Within r2SCAN, Hg2VO4 (space group Fd-3m) is found to have a magnetic moment of 0.00 μB/atom.
Within PBEsol, VNbSe4 (space group P21/c) (FM) is found to have a magnetic moment of 0.26 μB/atom.
Within LDA, NiCu (space group Fdd2) is found to have a magnetic moment of 0.05 μB/atom.
chromium nitride (space group I4/mmm) was studied in PW91, where its magnetic moment equals 0.00 μB/atom.
Within PBE, L21 FeCo2Si is found to have a magnetic moment of 1.40 μB/atom. As measured, it has a saturation moment per atom of 1.468 μB.
Within rSCAN, Fe3Pt2Ni7 (space group Pmmm) is found to have a magnetic moment of 1.31 μB/atom.
MnFeCoGe (space group F-43m) was studied in PBEsol, where its magnetic moment equals 1.00 μB/atom. In experiments on it, the saturation moment per atom is 1.05 μB (polycrystal, 3 K, vibrating sample magnetometry).
Within PBE+U, MgPdMnO4 (space group Imma) is found to have a magnetic moment of 0.00 μB/atom.